First-principles data

SCAN run on cobalt aluminide (CoAl) (space group No. 191) finished: volume = 13.9 Å³/atom
r²SCAN run on Bi2TmO4Br (space group No. 123), -0.75% biaxial strain in the (001) plane finished: volume = 17.1 Å³/atom; vs observed: unstrained Bi2TmO4Br (P4/mmm): volume = 16.95 Å³/atom (diffraction)